compound	symmetry	case	theory	remark	result	expt.
monoclinic Sr2Pd2Bi3	C2/m	(100) surface plane, 10.6 Å slab	r²SCAN+SOC	-	electronic density of states near the Fermi level (within about 0.2 eV) 0.296 states/eV per atom	-
chalcopyrite MgSiP2	-	Ti-on-Si substitution (TiSi), 1 out of 8	HSE	-	calculated max. energy gap near EF 2.119 eV; calculated ε(lowest unoccupied) − ε(highest occupied) 2.119 eV	undoped MgSiP2 (chalcopyrite, I-42d): band gap = 2.34 eV (UV-vis-NIR transmittance)
tetragonal Ti2FeIr	P4/mmm	(110) surface plane, 6.3 Å slab	r²SCAN	doubtful	γ_surf 2.35 J m-2	-
tetragonal Zr4CoPd	P4/mcc	-	GGA-PBEsol	-	volume per atom 18.6 Å³ per atom	-
RuRh2Pt6	C2/m	(001) surface, 7.8 Å film	HSE	-	work function Φ 4.64 eV	-
tetragonal FrLiMgTe2	I-4m2	(100) surface plane, 6.9 Å slab	HISS	doubtful: the cells may differ in a second way, such as a distortion that only some of them made, so their differences needn't come from the stated change	IP 4.93 eV	-
La3AuAl3Si2	P31m	neutral La-on-Al antisite, 27-atom cell	r²SCAN	-	average outward breathing displacement of the defect's nearest neighbours 0.170 Å; displacement d_max of the most displaced host atom 0.241 Å	-
InGa2As2Sb	I-4m2	-	HSE	-	calculated max. energy gap near EF 0.413 eV; calculated ε(lowest unoccupied) − ε(highest occupied) 0.413 eV	-